1. Ta4CoSi in #97, uniaxial strain ε = -0.8% along [110]: hybrid DFT (HSE06) (remark: without LO-TO splitting) maximum zone-center phonon frequency (no LO-TO splitting) 443 1/cm
2. Au3AsTe4 in I-42m, +0.75% biaxial strain in the (001) plane: PET-OMAD-S (machine-learned potential) (remark: without LO-TO splitting) maximum zone-center phonon frequency (no LO-TO splitting) 178 1/cm
3. BaSiF6 in #166, uniaxial strain ε = +3% along [0001]: DFT (r2SCAN) (remark: without LO-TO splitting) maximum zone-center phonon frequency (no LO-TO splitting) 710 1/cm
4. ZnTe in P6422: BEEF-vdW (remark: without LO-TO splitting) maximum zone-center phonon frequency (no LO-TO splitting) 170 1/cm [experiment: ZnTe (zinc blende, F-43m): highest zone-centre phonon = 177 cm⁻¹ (single crystal, 300 K, off-resonance Raman)]
5. Au3Zn2 in #71: DFT (PBEsol) (remark: without LO-TO splitting) maximum zone-center phonon frequency (no LO-TO splitting) 162 1/cm
6. SrMg2As2O8 in #148: r2SCAN+D3(BJ) (remark: without LO-TO splitting) maximum zone-center phonon frequency (no LO-TO splitting) 919 1/cm
7. MgPt2Ni in #65: DFT (r2SCAN) (remark: without LO-TO splitting) maximum zone-center phonon frequency (no LO-TO splitting) 328 1/cm
8. ZrInSn2 in #123: DFT (PBEsol) (remark: without LO-TO splitting) maximum zone-center phonon frequency (no LO-TO splitting) 159 1/cm
9. Sc3ZnAl2 in #123: PET-MAD-S 1.6 (machine-learned potential) (remark: without LO-TO splitting) maximum zone-center phonon frequency (no LO-TO splitting) 291 1/cm
10. Ta2NbGa2 in P4/mbm: DFT (PBEsol) (remark: without LO-TO splitting) maximum zone-center phonon frequency (no LO-TO splitting) 308 1/cm
11. AuYTe2 in #160: rVV10 (remark: without LO-TO splitting) maximum zone-center phonon frequency (no LO-TO splitting) 205 1/cm
12. BaPtSe in #194: DFT (PBEsol) (remark: without LO-TO splitting) maximum zone-center phonon frequency (no LO-TO splitting) 127 1/cm
13. cubic CsYbCl3, uniaxial strain ε = +1.6% along [110]: DFT (r2SCAN) (remark: without LO-TO splitting) maximum zone-center phonon frequency (no LO-TO splitting) 238 1/cm
14. Ge4Si3C in P3m1: PET-OMAD-S (machine-learned potential) (remark: without LO-TO splitting) maximum zone-center phonon frequency (no LO-TO splitting) 615 1/cm
15. LaP2O4I in #123: hybrid DFT (HSE06) (remark: doubtful; without LO-TO splitting) maximum zone-center phonon frequency (no LO-TO splitting) 532 1/cm
16. LaSc2In3 in P4/mmm: DFT (PBEsol) (remark: without LO-TO splitting) maximum zone-center phonon frequency (no LO-TO splitting) 197 1/cm
17. ordered Cd0.2Zn0.8Se0.4Te0.6 in #160, in the CdZn4S2Te3 lattice: SevenNet-l3i5 (machine-learned potential) (remark: without LO-TO splitting) maximum zone-center phonon frequency (no LO-TO splitting) 213 1/cm
18. Nb2MoRu4Ag in P4/mmm: MACE-MPA-0 (machine-learned potential) (remark: without LO-TO splitting) maximum zone-center phonon frequency (no LO-TO splitting) 202 1/cm
19. In2Al2NSb3 in #160: DFT (PBEsol) (remark: without LO-TO splitting) maximum zone-center phonon frequency (no LO-TO splitting) 684 1/cm
20. ordered GaP0.5Sb0.5 in #12: SOGGA11 (remark: without LO-TO splitting) maximum zone-center phonon frequency (no LO-TO splitting) 192 1/cm
21. SbS in P-3m1: vdW-DF3-opt1 (remark: without LO-TO splitting) maximum zone-center phonon frequency (no LO-TO splitting) 264 1/cm
22. Sc2Ru3Sn in #65: PET-MAD-S 1.6 (machine-learned potential) (remark: without LO-TO splitting) maximum zone-center phonon frequency (no LO-TO splitting) 268 1/cm
23. AgHfVO5 in #15: DFT (r2SCAN) (remark: doubtful: it relaxed to a cell whose proportions differ from the given one's by over 8%; without LO-TO splitting) maximum zone-center phonon frequency (no LO-TO splitting) 926 1/cm
24. La2AsBi in #166: DFT (r2SCAN) (remark: without LO-TO splitting) maximum zone-center phonon frequency (no LO-TO splitting) 146 1/cm
25. ilmenite-type MgSnO3: DFT (LDA) (remark: without LO-TO splitting) maximum zone-center phonon frequency (no LO-TO splitting) 631 1/cm
26. SrI2 in #189, in the BaI2 lattice: DFT (r2SCAN) (remark: without LO-TO splitting) maximum zone-center phonon frequency (no LO-TO splitting) 94 1/cm
27. CsO3I in #160: DFT (PBEsol) (remark: without LO-TO splitting) maximum zone-center phonon frequency (no LO-TO splitting) 725 1/cm
28. Zn7S3Te4 in #44, shear strain of +3% between the [001] and [100] directions: DFT (r2SCAN) (remark: without LO-TO splitting) maximum zone-center phonon frequency (no LO-TO splitting) 323 1/cm
29. Ta2AgBr12 in #2: rVV10 (remark: without LO-TO splitting) maximum zone-center phonon frequency (no LO-TO splitting) 240 1/cm
30. Hg3ZnTe4 in R3m: SevenNet-0 (machine-learned potential) (remark: without LO-TO splitting) maximum zone-center phonon frequency (no LO-TO splitting) 152 1/cm
31. AlGaTe3 in #36: rVV10 (remark: without LO-TO splitting) maximum zone-center phonon frequency (no LO-TO splitting) 262 1/cm
32. ordered Mg0.25Cd0.5Hg0.25Te in #6, at 6 GPa: PET-OMat-S (machine-learned potential) (remark: without LO-TO splitting) maximum zone-center phonon frequency (no LO-TO splitting) 293 1/cm